DFT results

With PBEsol, we obtain for defect chalcopyrite HgAl2Se4 in I-4 (+3% biaxial strain in the (110) plane, other dimensions held) (remark: doubtful) a static permittivity of 11.9. Experiment gives unstrained SiC (phase not stated) a band gap of 2.3 eV (298 K, one of two polymorphs). Calculations on 14H-silicon carbide (+1.5% biaxial strain parallel to (10-10), zero out-of-plane strain) with GFN1-xTB (tight binding) yield a calculated band gap of 2.11 eV. With PBEsol, we obtain for Ni2RhCo in Fm-3m a density of states within about 0.2 eV of the Fermi level of 1.749 states/eV per atom, a mean Fermi velocity of 1.804 10⁵ m/s, a spin polarisation near the Fermi level of -56.18 % and a largest spin moment on one atom of 1.843 μB. Calculations on Cs2PbF6 in Fm-3m (at 1 GPa) with PBE (remark: doubtful) yield a hole mass (harmonic mean over directions) of 6.559 m_e. Calculations on In2GaAl2P5 in R3m with r2SCAN yield an energy of formation of -0.52 eV per atom. Calculations on Sn4S2SeTe in C2/m with r2SCAN yield a lattice constant a of 14.09 Å, a lattice constant b of 4.249 Å, a lattice constant c of 7.324 Å, a density of 5.725 g/cm³, a mean distance to the nearest neighbour of 2.922 Å and a β of the conventional cell of 99.59 °. With PBEsol, we obtain for YNbO4 (yttrium niobate) in P-4m2 a hole mass (harmonic mean over directions) of 1.362 m_e. With PBEsol, we obtain for a 2D slab of HgNiCl4 an ionization potential of 6.74 eV. Calculations on a 2D slab of TiSSe with PBEsol yield an energy of formation of -1.23 eV per atom. Measurements on ZrO2 (phase not stated) find a static permittivity of 25 (gate dielectric). Calculations on polar orthorhombic zirconia (+3% isotropic strain within the (100) plane) with r2SCAN yield a static permittivity of 31.5. Calculations on HgZnSe2 in C2/m with r²SCAN+D3(BJ) yield a volume of 21.7 Å³ per atom. With AM05, we obtain for Ba8NBi4F in C2/m a mean electron mass of 0.11 electron masses. With PET-OMat-S (machine-learned potential), we obtain for Laves phase RbBi2 a shear modulus (Hill average) of 13.25 GPa, a Young's modulus (Hill average) of 34.76 GPa, an elastic constant C11 of 47.08 GPa, an elastic constant C12 of 22.62 GPa, an elastic constant C44 of 13.98 GPa and a Poisson's ratio (Hill average) of 0.312. With GFN1-xTB (tight binding), we obtain for Ga2AlAs3 in P3m1 (-2.4% biaxial strain in the (10-10) plane) an energy relative to the unstrained cell of 9.561 meV/atom and a mean in-plane stress, positive in tension of -2.822 GPa. When unstrained CuInSe2 (I-42d) is measured, the volume is 24.30 Å³/atom (293 K, diffraction). With PBE, we obtain for CuInSe2 (copper indium diselenide) in P-4m2 (under uniaxial strain of +3% in the [001] direction) a volume of 25.6 Å³ per atom. With PBE, we obtain for a 2D slab of GeBi2Te4 (+1% equibiaxial in-plane strain) an energy relative to the unstrained cell of 1.312 meV/atom and a mean in-plane stress, positive in tension of 0.940 N/m.